Q: What does SevenNet-0+D3(BJ) (machine-learned potential) give for ClNZn2 (space group #156) (+2% biaxial strain parallel to (0001))?
A: The cell volume per atom is 18 Å^3/atom.

Task: estimate the LDA result for GeSi9 (space group R3m) (+3% biaxial strain in the (0001) plane).
Answer: cell volume per atom 21 Å^3/atom

Task: estimate the SCAN result for lithium monosilicide (LiSi) (space group #71).
Answer: cell volume per atom 19 Å^3/atom
In the lab, LiSi (I41/a) shows a volume of 15.70 Å³/atom (293 K, diffraction).

Q: What does SevenNet-0 (machine-learned potential) give for NbO8Ta2V (space group #35)?
A: The cell volume per atom is 12 Å^3/atom.

Q: What does PET-OMat-S (machine-learned potential) give for BaSb2 (space group C2/m)?
A: The cell volume per atom is 37 Å^3/atom.
When BaSb2 (P21/m) is measured, the volume is 34.73 Å³/atom (293 K, diffraction).

Task: estimate the PBE result for N6Ti5Zr (space group #12) (-3% biaxial strain parallel to (001)).
Answer: cell volume per atom 10 Å^3/atom

Q: What does PET-OMat-S (machine-learned potential) give for O4TaV (space group #65) (P = 15 GPa)?
A: The cell volume per atom is 11 Å^3/atom.

Task: estimate the PET-OMAD-S (machine-learned potential) result for niobium(IV) oxide (NbO2) (space group #12) (+0.75% biaxial strain parallel to (001)).
Answer: cell volume per atom 13 Å^3/atom
In experiments on unstrained NbO2 (I41/a), the volume is 11.72 Å³/atom (diffraction).